Calculated properties

BaPdO3 [C2/m], (110) surface, 9.7 Å film
functional: HSE
E$_{vac}$ − E$_{VBM}$: 4.90 eV

Mg$_5$HfAu$_6$(100) slab [C2/m, #12], thickness t = 7.0 Å
functional: r²SCAN
surface energy: 0.91 J/m²

magnesium orthogermanate [I4$_1$/amd, #141]
functional: GGA-PBEsol
theoretical maximum gap around the Fermi energy: 3.232 eV
theoretical electronic gap between occupied and empty levels: 3.232 eV
experiment: Mg2GeO4 (spinel, Fd-3m): optical gap 5.1 eV (film, spectroscopic ellipsometry)

CaFAt, Lu substituting for Ca in a sheet, 1 in 8
functional: r²SCAN
remark: doubtful
conduction band minimum below the vacuum level: 2.18 eV

Co$_4$Ni$_2$Al$_9$ [R3, #146]
functional: PET-OMat-S (machine-learned potential)
bulk modulus K: 134 GPa

RaSr$_3$S$_4$ [Cmmm, #65], V$_{\mathrm{Sr}}^{×}$ (site 1 of 2), supercell size: 32 atoms
functional: r²SCAN
theoretical maximum gap around the Fermi energy: 2.635 eV
theoretical electronic gap between occupied and empty levels: 0.000 eV

Pb2Sn2S3Se [P4mm], (110) surface, 5.9 Å film
functional: HISS+SOC
theoretical band gap: 2.02 eV

Na$_4$CoO$_4$ [P-1, #2]
functional: r²SCAN
remark: not the ground state
maximum site-projected spin moment: 3.067 μ_B

D03 Fe$_3$Ga [Fm-3m, #225], Zr$_{\mathrm{Fe}}$ (next to 8 Fe), substituted fraction x = 1/24
functional: r²SCAN+rVV10
DOS near E$_F$ (about ±0.4 eV): 0.749 states/eV per atom
spin polarisation of the electronic states near the Fermi level: -55.87 %
total spin magnetic moment of the cell: 57.82 μ_B
maximum site-projected spin moment: 2.835 μ_B

AgSnInSe3 [Cmcm]
functional: DFT-LDA
electron effective mass: 0.24 mₑ

La$_3$BiSe$_2$(10-10) slab [P-3m1, #164], thickness t = 3.8 Å
functional: r²SCAN
work function Φ: 3.91 eV

dilithium peroxide(11-20) slab [P-6m2, #187], thickness t = 9.3 Å
functional: r²SCAN
theoretical band gap: 1.93 eV
experiment: bulk LiO (P63/mmc): optical gap 3.0 eV (powder, 295 K, UV/Vis diffuse reflectance)

CdZn$_2$STe$_2$(11-20) slab [P3m1, #156], thickness t = 8.5 Å
functional: GGA-PBEsol
E$_{vac}$ − E$_{VBM}$: 5.43 eV

Fe$_3$Co$_2$Pt$_3$Ni$_4$ [Pmm2, #25], Pd$_{\mathrm{Ni}}$ (next to 4 Fe, 2 Ni and 6 Pt), substituted fraction x = 1/16
functional: PET-OMat-S (machine-learned potential)
energy of substitution: 0.20 eV

Mo$_2$VSe$_2$Te$_4$ [P3m1, #156], Se$_{\mathrm{Te}}^{×}$ (site 1 of 4), 36-atom supercell, referenced to the pure elements
functional: r²SCAN+rVV10
E$_{form}$: -0.67 eV

RbKAuSb [Ama2, #40]
functional: r²SCAN
lattice parameter along the a axis: 6.781 Å
b lattice parameter: 7.883 Å
unit cell dimension c: 10.79 Å

Nb$_4$WCr$_3$N$_4$ [Amm2, #38], V$_{\mathrm{Cr}}^{×}$ (14-fold site), supercell size: 24 atoms
functional: GGA-PBEsol
DOS near E$_F$ (about ±0.4 eV): 0.474 states/eV per atom

SrCaMg$_5$Ag [Pm, #6]
functional: LAK
DOS near E$_F$ (about ±0.4 eV): 0.480 states/eV per atom

LaGe [Pnma], Ga substituting for Ge, 25% Ga
functional: GGA-PBEsol
DOS near E$_F$ (about ±0.4 eV): 0.844 states/eV per atom

MgCd2STe2 [Cm], (010) surface, 6.6 Å film
functional: GGA-PBEsol
theoretical band gap: 1.95 eV

La$_4$As$_3$Se [P2/c, #13], V$_{\mathrm{Se}}^{×}$, supercell size: 32 atoms
functional: r²SCAN
DOS near E$_F$ (about ±0.4 eV): 0.368 states/eV per atom

Sr$_2$PdCuAs$_2$ [P-6m2, #187]
functional: MACE-MPA-0 (machine-learned potential)
stiffness matrix element C44: 29.31 GPa
isotropic Poisson ratio (VRH): 0.271
isotropic aggregate V$_P$: 4.195 km s⁻¹
polycrystalline transverse sound velocity: 2.353 km s⁻¹
elastic-constant Debye temperature T$_D$: 272.1 K

elpasolite-type K2LiFeF6 [Fm-3m], O substituting for F, 1 in 24
functional: r²SCAN
theoretical maximum gap around the Fermi energy: 2.002 eV
theoretical electronic gap between occupied and empty levels: 2.002 eV

Sc$_3$SeS$_2$(001) slab [Immm, #71], thickness t = 22.2 Å
functional: HSE
remark: doubtful: it includes the strain energy of another functional's geometry
surface energy: 1.24 J/m²

RuNi4 [Immm], (010) surface, 7.1 Å film
functional: GGA-PBEsol
DOS near E$_F$ (about ±0.2 eV): 1.885 states/eV per atom

Hf$_2$MnB$_2$(101) slab [P4/mbm, #127], thickness t = 8.7 Å
functional: GGA-PBEsol
work function Φ: 3.70 eV

hexagonal yttrium(III) oxide [P-3m1, #164], Gd$_{\mathrm{Y}}$, substituted fraction x = 1/18
functional: r²SCAN
energy of substitution: 0.37 eV

Li2RbF3 [Immm, #71]
functional: GGA-PBEsol
volume per atom: 12.2 A^3/atom

Hf$_4$C$_2$AsTe [P-6m2, #187], N$_{\mathrm{C}}$, substituted fraction x = 1/8
functional: r²SCAN
DOS near E$_F$ (about ±0.4 eV): 0.254 states/eV per atom

alpha-quartz GeO2 [P3121], Pt substituting for Ge, 1 in 9
functional: HSE
theoretical maximum gap around the Fermi energy: 2.169 eV
theoretical electronic gap between occupied and empty levels: 2.169 eV
total spin magnetic moment of the cell: 2 μ_B
maximum site-projected spin moment: 0.817 μ_B
experiment: undoped GeO2 (hexagonal, quartz type, P3121): band gap 6.6 eV

ZrTiFe$_2$(110) slab [P4/mmm, #123], thickness t = 4.3 Å
functional: r²SCAN
remark: doubtful
work function Φ: 3.78 eV

Mo2C [R-3m], (11-20) surface, 5.9 Å film
functional: r²SCAN
surface energy: 3.28 J/m²